Simulation summary

r2SCAN+U gives the (001) surface of Sr2La2Cr3MoO12 in C2/m (ending in half a plane of Cr over O, from the bulk band edges) an ionization potential of 3.41 eV. r2SCAN+U predicts that the (110) surface plane of CrCuAgF6 in C2/c (terminated by Cu (out of CuCrF) over 2 F (out of 3 F), F (out of 3 F), CrF (out of CuCrF) and F, from the bulk band edges) has an ionization potential of 6.02 eV. DFT-r2SCAN predicts that the (100) surface plane of In4GeS4 in Pa-3 (terminated by In over In and 2 S, from the bulk band edges) has an ionization potential of 5.86 eV. DFT-HSE06 gives the (101) surface plane of GaInAg2Se4 in I-4 (terminated by Se over In, from the bulk band edges) an ionization potential of 6.04 eV. DFT-HSE06 predicts that the (111) surface of ScRhTe in F-43m (ending in half a plane of Te over Sc, from the bulk band edges) has an ionization potential of 4.45 eV. DFT-HSE06 gives the (100) surface of InAlP2 in P-4m2 (ending in InP over AlP, from the bulk band edges) an ionization potential of 5.71 eV. DFT-HSE06 gives the (112) surface of LaCuTeSe in P21/c (ending in Te (out of La2CuTeSe) over La2CuSe (out of La2CuTeSe) and Se, from the bulk band edges) an ionization potential of 5.15 eV. r2SCAN+U gives the (001) surface of K2MnF4 in I4/mmm (ending in F over K, from the bulk band edges) an ionization potential of 4.16 eV. DFT-HSE06 predicts that the (101) surface plane of MgNaAs in P4/nmm (terminated by Na over Mg, from the bulk band edges) has an ionization potential of 3.73 eV. DFT-r2SCAN predicts that the (100) surface plane of InCa3P3 in Pnma (terminated by a half-occupied layer of P over Ca, Ca, P, Ca, InP, InP, Ca, P, Ca, Ca and 2 P, from the bulk band edges) has an ionization potential of 3.61 eV. DFT-HSE06 gives the (110) surface of Ba2ZnAs2 in Ibam (ending in Ba over As, from the bulk band edges) an ionization potential of 2.53 eV. DFT-r2SCAN predicts that the (101) surface plane of SnZn2SiAs4 in I-42m (terminated by a half-occupied layer of Sn over As, from the bulk band edges) has an ionization potential of 4.70 eV. DFT-HSE06 predicts that the (021) surface plane of CdLuCsTe3 in Cmcm (terminated by a half-occupied layer of Lu over Te, from the bulk band edges) has an ionization potential of 4.28 eV. DFT-HSE06 predicts that the (001) surface plane of ErAsTe in Pnma (terminated by Er over Te, from the bulk band edges) (remark: 4f levels left out) has an ionization potential of 4.62 eV. DFT-r2SCAN predicts that the (1-10) surface plane of Cs4B9S9 in P-1 (terminated by S over Cs, from the bulk band edges) has an ionization potential of 5.07 eV. r2SCAN+U predicts that the (110) surface plane of nickel niobate in P42/mnm (terminated by 2 O over O, from the bulk band edges) has an ionization potential of 7.66 eV. DFT-r2SCAN gives the (100) surface plane of Ba3Si4 in P42/mnm (terminated by Si over 3 Si, Ba and 4 Ba, from the bulk band edges) an ionization potential of 3.78 eV. r2SCAN+rVV10 predicts that the (010) surface plane of Zr6Rb4CCl18 in C2/m (terminated by Cl over 2 Cl, from the bulk band edges) has an ionization potential of 4.85 eV. DFT-HSE06 predicts that the (11-20) surface of Ge3N4 in P31c (ending in half a plane of N over Ge, from the bulk band edges) has an ionization potential of 8.29 eV. r2SCAN+rVV10 predicts that the (10-14) surface plane of ordered Mg0.5Cd0.5Se in R3m (terminated by a half-occupied layer of MgCd over 2 Se, from the bulk band edges) has an ionization potential of 6.50 eV. r2SCAN+U predicts that the (10-2) surface plane of FeMnBaF7 in P21/c (terminated by F over F, F and F, from the bulk band edges) has an ionization potential of 6.45 eV. DFT-r2SCAN predicts that the (001) surface of Ca2Fe7O11 in C2/m (ending in O over Fe, from the bulk band edges) has an ionization potential of 4.89 eV. DFT-r2SCAN predicts that the (001) surface plane of Sn2Sr3O7 in I4/mmm (terminated by O over Sr, from the bulk band edges) has an ionization potential of 4.72 eV. DFT-HSE06 predicts that the (001) surface plane of IrTi3Sr4O12 in P4/m (terminated by Ti2O4 over Sr2O2, from the bulk band edges) has an ionization potential of 6.08 eV. DFT-HSE06 gives the (201) surface plane of tin diiodide in C2/m (terminated by I over I and Sn, from the bulk band edges) an ionization potential of 5.95 eV. Experimentally, SnI2 (C2/m) has an ionisation energy of 5.64 eV (film, UPS). DFT-HSE06 predicts that the (110) surface plane of silver gallium oxide in Pna21 (terminated by Ag over Ag and O, from the bulk band edges) has an ionization potential of 6.37 eV. DFT-r2SCAN gives the (001) surface of RbCuCl3 in C2/c (ending in Cl over Rb, from the bulk band edges) an ionization potential of 6.09 eV. DFT-r2SCAN predicts that the (100) surface plane of ditellurium pentoxide in P21 (terminated by O over O, from the bulk band edges) has an ionization potential of 8.88 eV. DFT-HSE06 predicts that the (110) surface plane of Al2ZnGeN4 in I-42m (terminated by N over 2 Al, from the bulk band edges) has an ionization potential of 6.82 eV. DFT-HSE06 predicts that the (111) surface plane of C12H8Hg2I4N6 in P-1 (terminated by I (out of C2N2I) over I, Hg, 2 H, H, C2N2 (out of C2N2I) and CN, from the bulk band edges) has an ionization potential of 7.06 eV. DFT-HSE06 gives the (110) surface plane of MoTaSr2O6 in I4/m (terminated by O over TaMoO2, from the bulk band edges) an ionization potential of 4.04 eV. DFT-HSE06 predicts that the (110) surface of HgCd2Te2Se in Cmc21 (ending in HgCdTeSe over Cd, from the bulk band edges) has an ionization potential of 5.69 eV.